Calculated properties

| formula | space group | theory | heat of formation [eV per atom] | lab value |
|---|---|---|---|---|
| CaTi2O5 | P21, #4 | DFT-HSE06 | -3.23 | - |
| AgTaSiO5 | C2/c, #15 | DFT-HSE06 | -2.40 | - |
| Hf3Te2 | I4/mmm | r2SCAN+D4 | -0.70 | - |
| Y11ThTa3TcO28 | P2 | DFT-r2SCAN | -3.63 | - |
| Co6GaB2 | Immm, #71 | DFT-r2SCAN | -0.09 | - |
| CsTcO4 | Pbcn, #60 | r2SCAN+rVV10 | -1.85 | - |
| Ta20Ir3Ga7 | Pm, #6 | DFT-r2SCAN | -0.36 | - |
| Ta8Nb4N11 | R-3m, #166 | DFT-r2SCAN | -1.26 | - |
| CrNb2Mo2O14 | Cm | r2SCAN+rVV10 | -2.26 | - |
| GeSi4H2Cl | C2/m, #12 | r2SCAN+rVV10 | -0.18 | - |
| Ba2Ni2SnP | Cmc21, #36 | DFT-r2SCAN | -0.72 | - |
| Fe3AlSi2 | P6/mmm, #191 | DFT-r2SCAN | -0.21 | - |
| BaTiF6 | R-3m, #166 | DFT-r2SCAN | -3.97 | - |
| Bi2S3 | Ia-3, #206 | r2SCAN+rVV10 | -0.39 | Bi2S3 (Pnma): formation enthalpy = -143 kJ/mol (298 K) |
| Ti2BeAl | P4/mmm, #123 | DFT-r2SCAN | -0.27 | - |
| SrIr4Al2Si2 | P4/mmm, #123 | DFT-PBEsol | -0.88 | - |
| Na3SrNb4O12 | P42mc | DFT-r2SCAN | -2.85 | - |
| B2 HfCo | - | OFR2 | -0.44 | formation enthalpy = -85.6 kJ/mol (298 K, direct synthesis calorimetry) |
| TaNi2Te3 | P21/m, #11 | DFT-PBEsol | -0.36 | - |
| LuPuO4 | I41/amd, #141 | DFT-r2SCAN | -3.46 | - |
| TlTaF8 | P-1, #2 | r2SCAN+rVV10 | -2.87 | - |
| Mg3Cu2 | P4132, #213 | DFT-r2SCAN | -0.04 | - |
| CaMgAl2Sn2N6 | Cm | DFT-HSE06 | -0.73 | - |
| Ca2NiSi3 | Pmmn | DFT-PBEsol | -0.62 | - |